Computed values

1. cubic perovskite caesium calcium fluoride, [110], [001] shear strain component = +3.38%: PBE lowest q = 0 optical phonon frequency ν_opt (minus sign if imaginary) 73.91 cm^-1, average ε_∞ 2.314, directionally averaged long-wavelength refractive index 1.521
2. BaCdAsF (space group P4/nmm): rev-vdW-DF2 V/N 23.9 Å³/atom
3. NiAs-type BeTe (space group P63/mmc): GFN1-xTB (tight binding) bulk modulus B_0 101 GPa; vs measured: BeTe (zinc blende (B3), F-43m): bulk modulus 66.8 GPa (powder, 300 K)
4. rhombohedral Pb4SnTe5 (space group No. 166): PBEsol density ρ 7.985 g/cm³, average distance from each atom to its closest neighbor 3.199 angstrom, unit cell dimension a 4.533 angstrom, c 55.58 angstrom, mean distance d_avg of the 6 nearest atoms from the Te site 3.207 angstrom
5. monoclinic TiMoN (space group No. 14): r2SCAN (remark: doubtful: it includes the strain energy of another functional's geometry) formation energy -0.93 eV per atom
6. rhombohedral K6InAuS4 (space group No. 148): PET-OMat-S (machine-learned potential) bulk modulus B_0 15 GPa
7. tetragonal BaPbZr2O6 (space group No. 123): r2SCAN V/N 14.6 Å³/atom
8. cubic La3AlB (space group No. 221): PBE bulk modulus B_0 45 GPa